DFT results

At the PET-OMat-S (machine-learned potential) level, the (11-20) surface of TaWMoP3 (tantalum tungsten molybdenum phosphide) (P3m1, trigonal) (6.5 Å slab) shows a surface energy of 2.25 J/m². At the PBEsol level, a neutral Sr vacancy (V_Sr) in Sr2TiSnO6 (strontium titanium tin oxide) (I4/m, tetragonal) (supercell of 30 atoms) (remark: doubtful: the moment doesn't fit the electron count, so bands are partly filled on this k-mesh) shows a net magnetic moment of the simulation cell (spin only) of 0.749 μB and a largest atomic spin magnetic moment of 0.060 μB. At the PET-OMat-S (machine-learned potential) level, ordered Sc0.5In0.5N(110) surface (P4/mmm, tetragonal) (11.5 Å slab) shows a surface energy of 0.87 J/m². According to PBE, Ga3AsSb2(11-20) surface (P3m1, trigonal) (4.3 Å slab) has an ionization potential (IP) of 4.98 eV. At the PBE+U level, FeMnS2O8 (C2/m, monoclinic) shows a magnetization M of 0.75 μB per atom. At the PBE level, the (100) surface of Mo-Fe-Al compound MoFeAl (I4mm, tetragonal) (5.7 Å slab) (remark: doubtful) shows a workfunction of 3.90 eV. At the HSEsol level, a sheet of Bi3SbSe2Te4 (remark: doubtful) shows an ionization potential (IP) of 5.63 eV. At the PBEsol level, a neutral H interstitial in Se (P3121) (27-atom cell, from the pure elements) shows a formation enthalpy of 0.98 eV. At the WC level, SnSi7C6Ge2 (Pm, monoclinic) (remark: doubtful: it includes the strain energy of another functional's geometry) shows a heat of formation of 0.20 eV/atom. In the lab, Mg2SiO4 (Fd-3m) shows a volume of 9.36 Å³/atom (diffraction). According to MACE-MPA-0 (machine-learned potential), ringwoodite (magnesium orthosilicate) has an atomic volume of 9.8 Å^3/atom. At the PBEsol level, ordered Hf0.8Ti0.2C (C2/m, monoclinic) shows an atomic volume of 11.9 Å^3/atom. According to RPBE, the (10-10) surface of Ag-Al compound AgAl (R-3m, rhombohedral) (6.7 Å slab) has a workfunction of 4.14 eV. At the PBEsol level, Ba4SO3 (Pm-3m, cubic) shows an atomic volume of 24.0 Å^3/atom. At the PBE0@PBE level, an isolated sheet of InBiI2Br4 (P1, triclinic) (thickness 1 layer) shows a computed smallest direct gap of 3.966 eV. When Sn (I41/amd) is measured, the mean surface energy is 0.685 J/m² (in Sn vapour, wire stretching). According to PBE, β-tin(001) surface (12.1 Å slab) has a surface energy of 0.39 J/m². At the r2SCAN level, Sn2MoWO10 (tin molybdenum tungsten oxide) (Pm, monoclinic) (remark: doubtful) shows a unit cell dimension c of 11.93 angstrom. At the WC level, a (110)-oriented slab of Pt-Fe compound PtFe (around 8 angstroms thick, outermost iron swapped out for manganese) shows a magnetization M of 1.95 μB per atom. When WSSe (R3m) is measured, the optical gap is 1.77 eV (film, 1 layer, 295 K, micro-photoluminescence peak). According to HSE06@PBE, WSSe (R3m, rhombohedral) has a computed bandgap of 1.24 eV. At the PBE level, Cd4Zn3HgSe8 (cadmium zinc mercury selenide) (Cm, monoclinic) shows a hole effective mass (harmonic mean over directions) of 0.129 m_e and a ΔE_mix vs. Pmn21 CdHgSe2 and Pmn21 CdZnSe2 of 4.227 meV atom⁻¹. According to PBEsol, Y2TaNbO8 (yttrium tantalum niobium oxide) (C2, monoclinic) has a unit-cell parameter a of 6.963 angstrom, a lattice parameter b of 10.90 angstrom and a unit cell dimension c of 5.047 angstrom. Experiment gives KCl (Fm-3m) a longitudinal speed of sound of 3.88 km/s (298 K) and a Debye temperature of 231 K (calorimetric, from low-temperature T^3 dependence). Experiment gives KCl (NaCl structure, Fm-3m) a transverse speed of sound of 2.178 km/s (polycrystal, derived from elastic constants and density, VRH average). According to PET-MAD-S 1.6 (machine-learned potential), KCl (Pm-3m) has a longitudinal wave speed cL in a polycrystal of 4.030 km s⁻¹, a speed of sound (shear waves, polycrystal) of 2.252 km s⁻¹ and a θD from elastic constants of 249.5 K. According to PBEsol, the (11-20) surface of GaBSb2 (R3m) (6.0 Å film) has a ⟨dNN⟩ of 2.233 angstrom, a separation of the film's two opposite outermost atomic planes of 4.707 angstrom and a minimum interatomic distance of 1.732 angstrom. At the PBEsol+D3(BJ) level, a neutral Br vacancy (V_Br) in α-beryllium bromide (supercell of 30 atoms) (remark: doubtful) shows a computed largest Eg near the Fermi energy of 2.150 eV. According to HSE06@PBE, a (110)-oriented slab of zirconium silicate (ZrSiO4) (with a thickness of about 9 Å) has an electron affinity of 2.70 eV. At the PBE level, Si4GeC2Sn (Cm) shows an atomic volume of 17.2 Å^3/atom. At the PBE level, CaRu2Ge2 (calcium ruthenium germanide) (I4/mmm, tetragonal) shows a unit-cell parameter a of 4.285 angstrom and a unit cell dimension c of 10.05 angstrom. At the LDA level, As substituting for P in TlInP2S7 (C2) (1 in 6) (remark: doubtful: it includes the strain energy of another functional's geometry) shows a ΔE_sub of 1.18 eV. At the LDA level, an isolated sheet of SnPtS4 (tin platinum sulfide) (P2/m, monoclinic) (3-layer-thick film) shows an ionization potential (IP) of 5.98 eV. According to PBEsol, ordered TiSi0.5Ge0.5(100) surface (Pmn21, orthorhombic) (3.7 Å slab) has a D(E) averaged from about 0.2 eV below to about 0.2 eV above EF of 0.943 states/eV per atom. At the LDA level, a (100)-oriented slab of Ru-Ni compound RuNi (approx. thickness: 8 Å, orientation: {111} (parent cubic basis), substitution: Rh for outermost Ni) shows a ⟨dNN⟩ of 2.519 angstrom, a thickness between the outermost atoms of 7.166 angstrom and a distance from a substituent to the closest unsubstituted atom of the slab of 2.497 angstrom. At the PBE level, the (0001) surface of Li2AuP (lithium gold phosphide) (P63/mmc, hexagonal) (11.7 Å slab) shows a D(E) averaged from about 0.2 eV below to about 0.2 eV above EF of 0.082 states/eV per atom. At the PBE level, the (111) surface of vacancy-ordered double perovskite potassium hexabromoplatinate(IV) (6.1 Å slab) shows an ionization potential (IP) of 6.29 eV.